Calculated properties

Na2MgSnS4 (I-42m, tetragonal) | PET-MAD-S 1.6+D3(BJ) (machine-learned potential) | formation enthalpy -1.22 eV atom⁻¹
Ge2Sn7C (Imm2) | PET-OMat-S (machine-learned potential) | frequency of the lowest Γ-point optical mode (negative values denote imaginary frequencies) -163.2 cm⁻¹
TbTe (terbium monotelluride) (Fm-3m, cubic), -1% biaxial strain in the (110) plane | LDA (VWN) | N(E) within ~0.2 eV of E_F 7.561 states/eV per atom | mean Fermi velocity ⟨v_F⟩ 0.453 10⁵ m/s | spin polarization P close to the Fermi level -94.68 % | max. atomic spin moment m_s 5.603 Bohr magnetons
HfAgGe2 (P4/nmm, tetragonal) | DFT-PBEsol | elastic stiffness constant C33 173.9 GPa | elastic stiffness constant C44 70.97 GPa | ν_H 0.276 | longitudinal acoustic velocity (polycrystalline average) 4.530 km/s | aggregate shear-wave velocity V_S 2.521 km/s | θ_D from elastic constants 323.2 K
FeNi6Sb (P4/mmm) | DFT-r2SCAN | magnetic moment per atom 0.74 μB/atom
BaPd2Ga (R-3m, rhombohedral), -1.5% biaxial strain in the (0001) plane | DFT-HSE06 | N(E) within ~0.2 eV of E_F 0.349 states/eV per atom | mean Fermi velocity ⟨v_F⟩ 6.008 10⁵ m/s
C16H12N8Se2 (P-1, triclinic) | DFT (LDA) (remark: doubtful: it includes the strain energy of another functional's geometry) | formation enthalpy 0.03 eV atom⁻¹
AgCd5 (I4/mcm, tetragonal) | r2SCAN-L | computed electronic band gap 0.00 eV
SrPbIn2Al2Te8 (P422, tetragonal) | PET-MAD-S 1.6 (machine-learned potential) | volume 35.1 Å3/atom
CsCrTe2 (R3m, rhombohedral), +1% biaxial strain in the (0001) plane, other dimensions held | DD-r2SCANH | computed electronic band gap 1.01 eV
Lu3YO6 (R-3, rhombohedral) | DFT-r2SCAN | formation enthalpy -3.86 eV atom⁻¹
NiO2 (nickel dioxide) (I4_1/amd, tetragonal) | RPA@r2SCAN | formation enthalpy -0.45 eV atom⁻¹
ZrTe (zirconium monotelluride) (P-6m2, hexagonal) | SCAN | volume 24.0 Å3/atom [lab value: volume = 23.63 Å³/atom (diffraction)]
ZrV2WN2 (I-4m2, tetragonal) | DFT-PBEsol | N(E) within ~0.4 eV of E_F 0.498 states/eV per atom | highest Γ-point phonon frequency of the simulation cell 623.1 cm⁻¹ | ΔE relative to the P4mm configuration -86.21 meV per atom
Hf3Cr2In3 (Immm) | DFT-PBEsol (remark: not the ground state; without LO-TO splitting) | top zone-centre optical mode 233 cm⁻¹
NaNCO (Pm) | r2SCAN50 | computed electronic band gap 8.93 eV
CoNiPd4 (Amm2, orthorhombic), on the lattice of IrNiPd4 | DFT-PBEsol | N(E) within ~0.2 eV of E_F 1.527 states/eV per atom | spin polarization P close to the Fermi level -77.65 % | max. atomic spin moment m_s 2.098 Bohr magnetons
Co (cobalt) (Fm-3m, cubic), -2% uniaxial strain along [001] | DFT-PBEsol | crystal density 9.413 g/cm3 | avg. NN distance r_NN 2.439 Å | minimum first-shell coordination distance d_min of Co 2.439 Å | longest Co bond length in the first coordination shell 2.473 Å | mean lateral strain ε_lat 0.773 % [lab value: unstrained Co (cubic, Fm-3m): density = 8.79 g/cm³ (X-ray)]
CaNiO (P4_2/mmc, tetragonal) | DFT-PBEsol | elastic stiffness constant C44 38.66 GPa | ν_H 0.288 | longitudinal acoustic velocity (polycrystalline average) 6.263 km/s | aggregate shear-wave velocity V_S 3.415 km/s | θ_D from elastic constants 469.7 K
YNbS4 (I41/a) | DFT-r2SCAN (remark: doubtful) | hole conductivity effective mass (directional harmonic mean) 1.007 m0
TiMnTe4 (P-3m1), +3% biaxial strain in the (0001) plane | PBEsol+DMFT | maximum PM-phase persistent d-shell moment 3.062 Bohr magnetons | instantaneous d-shell moment (maximum over sites) 3.298 Bohr magnetons
Co2PtPd (P4/mmm), -0.5% uniaxial strain along [001] | DFT-PBEsol | N(E) within ~0.2 eV of E_F 1.178 states/eV per atom | spin polarization P close to the Fermi level -70.70 % | max. atomic spin moment m_s 1.881 Bohr magnetons | m_L (most magnetic element) 0.099 Bohr magnetons | uniaxial stress (tension positive) -1.081 GPa
Fe3PdPtNi7 (Pmmm) | DFT-PBEsol | volume 11.5 Å3/atom
TiNbMn2 (P4/mmm, tetragonal), on the lattice of HfNbMn2 | MGGAC (remark: doubtful) | N(E) within ~0.2 eV of E_F 0.632 states/eV per atom | mean Fermi velocity ⟨v_F⟩ 4.042 10⁵ m/s | spin polarization P close to the Fermi level -61.18 % | max. atomic spin moment m_s 1.049 Bohr magnetons